First-principles data

- HfIr (space group Pm-3m), on the lattice of TiIr: DFT-HSE06 density of states within about 0.2 eV of the Fermi level 0.504 states/eV per atom, mean Fermi velocity 10.08 10⁵ m/s
- MgZnMo2As4 (space group P-3m1): DFT-PBEsol density of states within about 0.2 eV of the Fermi level 0.326 states/eV per atom
- α-As2Te3 (space group C2/m), +1% uniaxial strain along [001]: PET-MAD-S 1.6+D3(BJ) (machine-learned potential) volume 29 Å³ per atom [measured: unstrained As2Te3 (C2/m): volume 28.45 Å³/atom (diffraction)]
- C$_{8}$H$_{8}$BrNO$_{2}$ (space group P2$_{1}$), +2.25% shear strain between [100] and [010]: HSE06+D3(BJ) calculated smallest direct gap 3.584 eV
- YZnSn (space group P6$_{3}$/mmc), +0.5% biaxial strain in the (0001) plane: MACE-MPA-0 (machine-learned potential) volume 23 Å³ per atom
- Re3S3Se2Te (space group Cm): mTASK density of states within about 0.2 eV of the Fermi level 0.287 states/eV per atom
- CrAs$_{3}$Se$_{6}$S$_{2}$ (space group C2/m): r2SCAN+rVV10 volume 22 Å³ per atom
- TiNi2Al (space group Fm-3m), +1.6% biaxial strain in the (001) plane, other dimensions held: DFT (LDA) density of states within about 0.2 eV of the Fermi level 0.863 states/eV per atom, mean Fermi velocity 2.959 10⁵ m/s, energy relative to the unstrained cell 7.450 meV/atom, mean in-plane stress, positive in tension 6.173 GPa
- Pb$_{3}$Ag$_{2}$Zn$_{2}$P$_{4}$ (space group P-3m1): HSE12s density of states within about 0.4 eV of the Fermi level 0.113 states/eV per atom
- Cs$_{2}$PtBi$_{2}$ (space group Cmcm): DFT-PBEsol volume 40 Å³ per atom
- Fe$_{2}$PdNi$_{5}$ (space group Pbam): N12 density of states within about 0.4 eV of the Fermi level 0.986 states/eV per atom, spin polarisation near the Fermi level -67.41 %, largest spin moment on one atom 2.812 μB
- PdPtFe6 (space group P-6m2): LAK calculated band gap 0.0 eV
- Cs2Lu2Bi2S (space group I4/mmm), +0.8% uniaxial strain along [100]: DFT-r2SCAN density of states within about 0.2 eV of the Fermi level 0.242 states/eV per atom, energy relative to the unstrained cell 0.485 meV/atom, uniaxial stress, positive in tension 0.644 GPa
- LiLa$_{2}$O$_{3}$H (space group Immm): PET-OMat-S (machine-learned potential) volume 13 Å³ per atom
- Sb$_{4}$Te$_{3}$ (space group R-3m), -2.25% biaxial strain in the (0001) plane: optPBE-vdW volume 33 Å³ per atom [measured: unstrained Sb4Te3 (R-3m): volume 31.50 Å³/atom (293 K, diffraction)]
- CoPd$_{5}$ (space group R32): PBEsol+SOC net moment 0.6 μB per atom
- NbS (space group P-6m2), +1.5% uniaxial strain along [1-100], other dimensions held: DFT-r2SCAN density of states within about 0.2 eV of the Fermi level 0.616 states/eV per atom, mean Fermi velocity 5.639 10⁵ m/s, energy relative to the unstrained cell 3.295 meV/atom, uniaxial stress, positive in tension 4.309 GPa
- PrNiSi (space group P4/nmm): DFT-PBEsol volume 18 Å³ per atom
- Y$_{5}$Ge$_{3}$ (space group P6$_{3}$/mcm): DFT-PBEsol volume 24 Å³ per atom
- Co$_{21}$NiPt$_{2}$ (space group Immm), at 6 GPa: DFT-r2SCAN density of states within about 0.4 eV of the Fermi level 0.870 states/eV per atom, spin polarisation near the Fermi level -70.22 %, largest spin moment on one atom 1.976 μB
- Pb$_{7}$S$_{3}$SeTe$_{3}$ (space group R3m), -1.5% biaxial strain in the (10-10) plane: BEEF-vdW calculated band gap 0.4 eV
- MnNi$_{2}$Al$_{5}$ (space group I4/mmm): MACE-MPA-0 (machine-learned potential) bulk modulus 114 GPa
- AlB2-type YB2 (space group P6/mmm): rMS-RPBEl density of states within about 0.4 eV of the Fermi level 0.317 states/eV per atom
- Ag3PO4 (space group Pnma): DFT-r2SCAN hole mass (harmonic mean over directions) 2.686 m_e